{"formula": "SrAuCuGe2", "sg": "I-4m2", "xc": "DFT (r2SCAN)", "electronic DOS in a window of about ±0.2 eV centered on the Fermi energy [states/eV per atom]": 0.303, "orientationally averaged unscreened plasma frequency [eV]": 5.686, "Drude plasma frequency for light polarized in the basal plane [eV]": 5.105, "intraband plasma frequency ωp (E ∥ c) [eV]": 6.699, "orientationally averaged ρλ figure of merit [10⁻¹⁶ Ω m²]": 14.06, "product of resistivity and electron mean free path in the ab plane [10⁻¹⁶ Ω m²]": 16.61}
{"formula": "WAu5", "sg": "P2/m", "xc": "EAM (force field)", "remark": "doubtful: it relaxed to a cell whose proportions differ from the given one's by over 8%", "average volume per atom [Å³/atom]": 17}
{"formula": "LiCaScF6", "sg": "P3", "xc": "DFT (LDA)", "theoretical minimum direct band gap [eV]": 6.777}
{"formula": "TiSTe", "sg": "P-6m2", "case": "pressurized to 6 GPa", "xc": "rVV10", "electronic DOS in a window of about ±0.2 eV centered on the Fermi energy [states/eV per atom]": 0.838, "spin polarization near the Fermi level [%]": 24.35, "maximum spin magnetic moment on a single atom [μ_B]": 0.198}
{"formula": "hexagonal VB2", "xc": "DFT (PBEsol)", "ρλ along the c-axis [10⁻¹⁶ Ω m²]": 6.294}
{"formula": "Ca3NAs", "sg": "P63/mmc", "xc": "DFT (r2SCAN)", "enthalpy of formation [eV/atom]": -1.2}
{"formula": "LiKSO4", "sg": "I-4", "xc": "DFT (r2SCAN)", "average volume per atom [Å³/atom]": 16, "experiment": "LiKSO4 (P63): volume 14.12 Å³/atom (diffraction)"}
{"formula": "wurtzite-kesterite Ag2ZnSiS4", "case": "uniaxially strained by -1% along [001]", "xc": "DFT (r2SCAN)", "elastic strain energy [meV/atom]": 0.343, "σ (uniaxial, tension positive) [GPa]": -0.523}
{"formula": "TiNbSb", "sg": "I4/mmm", "xc": "WC", "remark": "doubtful: it includes the strain energy of another functional's geometry", "enthalpy of formation [eV/atom]": -0.4}
{"formula": "Zr2Co2Cu", "sg": "Immm", "xc": "PET-OMat-S (machine-learned potential)", "enthalpy of formation [eV/atom]": -0.3}
{"formula": "CaZn2Al2Se6", "sg": "P1", "xc": "DFT (PBEsol)", "conduction-band effective mass [m₀]": 0.21}
{"formula": "Co2Pd3Pt3", "sg": "Fmmm", "xc": "optB86b-vdW", "electronic DOS in a window of about ±0.4 eV centered on the Fermi energy [states/eV per atom]": 1.439, "spin polarization near the Fermi level [%]": -50.45, "maximum spin magnetic moment on a single atom [μ_B]": 1.970}